{"formula": "Cd8PbGe7P16", "sg": "I-4", "xc": "r2SCANh", "net spin moment [μB/atom]": 0.00}
{"formula": "sillimanite (Al2SiO5)", "xc": "r2SCAN", "calculated minimum direct band gap [eV]": 6.12, "measured": "band gap = 9.1 eV (single crystal, XPS valence edge plus core-level electron energy loss onset)"}
{"formula": "ordered Mg0.4Cd0.6Se", "sg": "I-4m2, tetragonal", "xc": "DD-RSH-CAM with spin-orbit coupling", "calculated DD-RSH-CAM direct–fundamental gap difference Eg,dir − Eg [eV]": 0.00}
{"formula": "NaCl-type ScP", "xc": "phonons alone in r2SCAN, at 300 K", "r2SCAN electron mean free path at 300 K [nm]": 32.0}
{"formula": "ilmenite-type ZnGeO3", "sg": "R-3, rhombohedral", "case": "(0001) facet, slab: large", "xc": "the study of adsorption in HSE06+D4 (starting from r2SCAN's structures)", "adsorption energy E_ads of H2O calculated using HSE06 with the D4 dispersion correction [eV]": -0.82, "adsorption energy E_ads of NH3 calculated using HSE06 with the D4 dispersion correction [eV]": -1.10, "E_ads(H2O) − E_ads(NH3) (HSE06+D4) [eV]": 0.28}
{"formula": "PrEu", "sg": "P-6m2", "case": "(20-21) surface", "xc": "r2SCAN", "surface energy σ [J m-2]": 0.70}
{"formula": "Zr4Ni3Rh", "sg": "Pmm2", "xc": "r2SCAN", "mass density [g/cm³]": 7.86, "energy above the lowest-energy combination of other phases [meV per atom]": 11, "cohesive energy [eV atom⁻¹]": 5.80, "total density of states (TDOS) at EF [per eV per atom]": 0.68}
{"formula": "GaCu2BSe4", "sg": "I-4, tetragonal", "xc": "the study of doping limits (r2SCAN+rVV10, against HSE06's band edges)", "upper limit of the Fermi level under n-type doping, measured down from the CBM [eV]": 1.47, "E_pin(p-type) − E_VBM [eV]": -0.46, "doping limit (lesser of n-type and p-type) [eV]": -0.46}